First-principles data

Ba$_2$MgTeO$_6$ (Fm$\bar{3}$m)
functional: G0W0@r2SCAN
minimum direct gap from r²SCAN-based G₀W₀: 4.74 eV
energy difference between the lowest direct and fundamental quasiparticle gaps (G₀W₀, r²SCAN starting point): 0.00 eV

LaTeCl (P4/nmm), start: r²SCAN
functional: G0W0@r2SCAN
minimum direct gap from r²SCAN-based G₀W₀: 1.62 eV
energy difference between the lowest direct and fundamental quasiparticle gaps (G₀W₀, r²SCAN starting point): 0.00 eV

Ag$_2$BaSe$_2$ (P$\bar{3}$m1), start: r²SCAN
functional: G0W0@r2SCAN
minimum direct gap from r²SCAN-based G₀W₀: 1.71 eV
energy difference between the lowest direct and fundamental quasiparticle gaps (G₀W₀, r²SCAN starting point): 0.00 eV

rock-salt SrO, start: r²SCAN
functional: G0W0@r2SCAN
minimum direct gap from r²SCAN-based G₀W₀: 5.73 eV
energy difference between the lowest direct and fundamental quasiparticle gaps (G₀W₀, r²SCAN starting point): 0.12 eV
experiment: smallest direct gap 5.79 eV (NaCl type, single crystal, 2 K, direct gap at X point)

GaRhO$_3$ (R$\bar{3}$), start: r²SCAN
functional: G0W0@r2SCAN
minimum direct gap from r²SCAN-based G₀W₀: 3.01 eV
energy difference between the lowest direct and fundamental quasiparticle gaps (G₀W₀, r²SCAN starting point): 0.05 eV

Ba$_2$GaSbO$_6$ (Fm$\bar{3}$m)
functional: G0W0@r2SCAN
minimum direct gap from r²SCAN-based G₀W₀: 2.56 eV
energy difference between the lowest direct and fundamental quasiparticle gaps (G₀W₀, r²SCAN starting point): 0.00 eV

Sc(ClO$_2$)$_3$ (R32)
functional: G0W0@r2SCAN
minimum direct gap from r²SCAN-based G₀W₀: 6.39 eV
energy difference between the lowest direct and fundamental quasiparticle gaps (G₀W₀, r²SCAN starting point): 0.03 eV

chalcopyrite ZnGeAs$_2$, start: r²SCAN
functional: G0W0@r2SCAN
minimum direct gap from r²SCAN-based G₀W₀: 1.12 eV
energy difference between the lowest direct and fundamental quasiparticle gaps (G₀W₀, r²SCAN starting point): 0.00 eV
experiment: band gap 1.15 eV (chalcopyrite, 300 K)

LuAc2AlO6 (Fm-3m), start: r²SCAN
functional: G0W0@r2SCAN
minimum direct gap from r²SCAN-based G₀W₀: 5.42 eV
energy difference between the lowest direct and fundamental quasiparticle gaps (G₀W₀, r²SCAN starting point): 0.02 eV

Zr3Rh2IrBi3 (P3m1), start: r²SCAN
functional: G0W0@r2SCAN
minimum direct gap from r²SCAN-based G₀W₀: 1.27 eV
energy difference between the lowest direct and fundamental quasiparticle gaps (G₀W₀, r²SCAN starting point): 0.00 eV

SrCaAl4As4 (P-3m1)
functional: G0W0@r2SCAN
minimum direct gap from r²SCAN-based G₀W₀: 1.88 eV
energy difference between the lowest direct and fundamental quasiparticle gaps (G₀W₀, r²SCAN starting point): 0.88 eV

Hg$_3$Ta$_2$O$_2$F$_8$ (P1), start: r²SCAN
functional: G0W0@r2SCAN
minimum direct gap from r²SCAN-based G₀W₀: 3.11 eV
energy difference between the lowest direct and fundamental quasiparticle gaps (G₀W₀, r²SCAN starting point): 0.04 eV

ordered K$_{0.5}$Na$_{0.5}$NbO$_3$ (R3), start: r²SCAN
functional: G0W0@r2SCAN
minimum direct gap from r²SCAN-based G₀W₀: 4.07 eV
energy difference between the lowest direct and fundamental quasiparticle gaps (G₀W₀, r²SCAN starting point): 0.00 eV

RbNaBaH4 (I4mm), start: r²SCAN
functional: G0W0@r2SCAN
minimum direct gap from r²SCAN-based G₀W₀: 5.65 eV
energy difference between the lowest direct and fundamental quasiparticle gaps (G₀W₀, r²SCAN starting point): 0.11 eV

TiSnO$_4$ (Cmm2)
functional: G0W0@r2SCAN
minimum direct gap from r²SCAN-based G₀W₀: 3.92 eV
energy difference between the lowest direct and fundamental quasiparticle gaps (G₀W₀, r²SCAN starting point): 0.00 eV

CsBa$_2$LaO$_4$ (Cmmm)
functional: G0W0@r2SCAN
minimum direct gap from r²SCAN-based G₀W₀: 3.96 eV
energy difference between the lowest direct and fundamental quasiparticle gaps (G₀W₀, r²SCAN starting point): 0.00 eV

ScSI (Pmmn), start: r²SCAN
functional: G0W0@r2SCAN
minimum direct gap from r²SCAN-based G₀W₀: 3.54 eV
energy difference between the lowest direct and fundamental quasiparticle gaps (G₀W₀, r²SCAN starting point): 0.09 eV

SbI$_3$ (Cc), start: r²SCAN
functional: G0W0@r2SCAN
minimum direct gap from r²SCAN-based G₀W₀: 2.50 eV
energy difference between the lowest direct and fundamental quasiparticle gaps (G₀W₀, r²SCAN starting point): 0.00 eV
experiment: SbI3 (R-3): band gap 2.2 eV

LiSbSe$_2$ (Fd$\bar{3}$m), start: r²SCAN
functional: G0W0@r2SCAN
minimum direct gap from r²SCAN-based G₀W₀: 1.86 eV
energy difference between the lowest direct and fundamental quasiparticle gaps (G₀W₀, r²SCAN starting point): 0.19 eV

AlTaO$_4$ (I4$_1$md)
functional: G0W0@r2SCAN
minimum direct gap from r²SCAN-based G₀W₀: 4.94 eV
energy difference between the lowest direct and fundamental quasiparticle gaps (G₀W₀, r²SCAN starting point): 0.00 eV

ordered NaMg$_{0.5}$Zn$_{0.5}$P (Ibam), start: r²SCAN
functional: G0W0@r2SCAN
minimum direct gap from r²SCAN-based G₀W₀: 2.54 eV
energy difference between the lowest direct and fundamental quasiparticle gaps (G₀W₀, r²SCAN starting point): 0.00 eV

β-InSe (P6$_3$/mmc), start: r²SCAN
functional: G0W0@r2SCAN
minimum direct gap from r²SCAN-based G₀W₀: 1.47 eV
energy difference between the lowest direct and fundamental quasiparticle gaps (G₀W₀, r²SCAN starting point): 0.00 eV
experiment: band gap 1.34 eV (single crystal, 17 K, optical absorption edge)

Sr3Ge2O3Te3 (R3m), start: r²SCAN
functional: G0W0@r2SCAN
minimum direct gap from r²SCAN-based G₀W₀: 2.43 eV
energy difference between the lowest direct and fundamental quasiparticle gaps (G₀W₀, r²SCAN starting point): 0.00 eV

NaBaOsH$_7$ (C222$_1$)
functional: G0W0@r2SCAN
minimum direct gap from r²SCAN-based G₀W₀: 4.75 eV
energy difference between the lowest direct and fundamental quasiparticle gaps (G₀W₀, r²SCAN starting point): 0.01 eV